{"compound": "C6H7FO3", "space_group": "P1", "system": "P = 4 GPa", "method": "HSE06+D3", "computed smallest direct gap [eV]": 6.877, "directionally averaged hole effective mass (harmonic mean) [mₑ]": 5.122}
{"compound": "ordered Cd0.4Zn0.6S0.6Se0.4", "space_group": "R3m", "system": "ε_[0001] = +2.4%, uniaxial", "method": "GGA-PBEsol", "computed smallest direct gap [eV]": 0.987}
{"compound": "SnBrI", "space_group": "Pnma", "system": "+1.5% biaxial strain in the (001) plane, other dimensions held", "method": "DFT-LDA", "computed smallest direct gap [eV]": 2.267}
{"compound": "cubic BaSi2", "system": "(001) in-plane biaxial strain of -0.75%", "expt.": "BaSi2 (Pnma): smallest direct gap = 1.39 eV (film, 500 nm, 295 K, direct absorption edge from photocurrent spectrum)", "method": "TPSS", "remark": "doubtful: the gap is so narrow that the bands may be crossed or inverted", "computed smallest direct gap [eV]": 0.033}
{"compound": "delafossite AgGaO2", "space_group": "R-3m", "system": "ε_[0001] = +0.8%, uniaxial", "expt.": "unstrained AgGaO2 (β, cristobalite structure, Pna21): band gap = 2.18 eV", "method": "WC", "computed smallest direct gap [eV]": 1.607}
{"compound": "CuBi3O6", "space_group": "P2/m", "method": "HSE", "computed smallest direct gap [eV]": 1.517}
{"compound": "RbPbP", "space_group": "P63mc", "method": "r²SCAN", "computed smallest direct gap [eV]": 0.858}
{"compound": "BeCdSiO4", "space_group": "I-4", "system": "in the BeCdGeO4 lattice", "method": "r²SCAN", "computed smallest direct gap [eV]": 3.578}
{"compound": "ordered PbS0.4Se0.2Te0.4", "space_group": "I4mm", "system": "(110) in-plane biaxial strain of +2.4%", "method": "HSEsol", "computed smallest direct gap [eV]": 0.972}
{"compound": "SrCF", "space_group": "C2/m", "system": "(001) in-plane biaxial strain of -1.5%", "method": "HSE", "computed smallest direct gap [eV]": 5.263, "elastic strain energy [meV per atom]": 2.721, "average in-plane normal stress (+ tensile, − compressive) [GPa]": -1.526}
{"compound": "Li2AuTaSe2S2", "space_group": "Fmm2", "system": "in the Li2AgTaSe2S2 lattice", "method": "GW (G₀W₀@HSE06)", "computed smallest direct gap [eV]": 2.197}
{"compound": "Sr2Ca2MgCdP4", "space_group": "Cm", "method": "GW (G₀W₀@HSE06)", "computed smallest direct gap [eV]": 2.345}
{"compound": "He", "space_group": "P63/mmc", "method": "DD-r2SCANH", "computed smallest direct gap [eV]": 28.76}
{"compound": "Ba3ZnP2O", "space_group": "P4/mmm", "method": "HSE", "computed smallest direct gap [eV]": 1.240, "directionally averaged hole effective mass (harmonic mean) [mₑ]": 0.376}
{"compound": "Sr2SnH8", "space_group": "C2/m", "system": "(001) in-plane biaxial strain of -2%", "method": "TASK", "computed smallest direct gap [eV]": 3.968}
{"compound": "K5PdAgO2", "space_group": "P4/mmm", "system": "ε_[001] = -1%, uniaxial", "method": "M06-2X", "remark": "doubtful", "computed smallest direct gap [eV]": 3.322}
{"compound": "Sb2MoO6", "space_group": "Aea2", "method": "r2SCANh", "computed smallest direct gap [eV]": 2.850}
{"compound": "HfMo2Se8", "space_group": "P-3m1", "method": "r2SCAN+D3(BJ)", "computed smallest direct gap [eV]": 0.584}
{"compound": "CuNb13O33", "space_group": "C2/m", "system": "+4.5% biaxial strain in the (100) plane", "method": "CAM-B3LYP", "remark": "doubtful: the k-mesh, or the interpolation on it, may be too coarse", "computed smallest direct gap [eV]": 6.118}
{"compound": "AuCl3", "space_group": "P21/c", "system": "P = 8 GPa", "method": "PBEsol+D3(BJ)", "computed smallest direct gap [eV]": 1.067}
{"compound": "LaPS", "space_group": "Pnma", "system": "ε_[100] = +1.5%, uniaxial", "method": "HSE", "computed smallest direct gap [eV]": 1.312, "elastic strain energy [meV per atom]": 1.967, "uniaxial stress (tension positive) [GPa]": 1.860}
{"compound": "CuN3", "space_group": "I41/amd", "system": "at 8 GPa", "expt.": "CuN3 (I41/a) at ambient pressure: band gap = 4.17 eV", "method": "DSH", "computed smallest direct gap [eV]": 2.421}
{"compound": "Cd4Te3Se", "space_group": "P-43m", "system": "-1.6% biaxial strain in the (001) plane", "method": "GGA-PBEsol", "computed smallest direct gap [eV]": 0.503}
{"compound": "MgHg3S4", "space_group": "R3m", "system": "+1.6% biaxial strain in the (0001) plane", "method": "BLYP+D3(BJ)", "computed smallest direct gap [eV]": 0.172}
{"compound": "BaSb3", "space_group": "P21/c", "method": "revPBE0", "computed smallest direct gap [eV]": 1.737, "median optical transition energy [eV]": 3.453}
{"compound": "SrCaTeO5", "space_group": "P1", "method": "HSE", "computed smallest direct gap [eV]": 4.757}
{"compound": "ordered Sc0.375Ga0.125Al0.5N", "space_group": "Cm", "system": "(010) in-plane biaxial strain of -2%", "method": "HSE", "computed smallest direct gap [eV]": 4.488, "elastic strain energy [meV per atom]": 8.760, "average in-plane normal stress (+ tensile, − compressive) [GPa]": -5.652}
{"compound": "CdBr2", "system": "2D sheet", "method": "HSE", "computed smallest direct gap [eV]": 4.291}
{"compound": "C18H10Br2N2O4", "space_group": "P21/c", "system": "P = 0.5 GPa", "method": "DFT-LDA", "computed smallest direct gap [eV]": 0.502}
{"compound": "C20H12F2N4O4", "space_group": "C2/c", "system": "(100) in-plane biaxial strain of +1.5%", "method": "HSE06+D3(BJ)", "computed smallest direct gap [eV]": 2.525}
{"compound": "BaAg2SnSe3Te", "space_group": "P1", "method": "r²SCAN", "computed smallest direct gap [eV]": 0.506}
{"compound": "Pb3Sn2ZnS6", "space_group": "C2/m", "method": "GGA-PBEsol", "remark": "doubtful: the gap is so narrow that the bands may be crossed or inverted", "computed smallest direct gap [eV]": 0.047}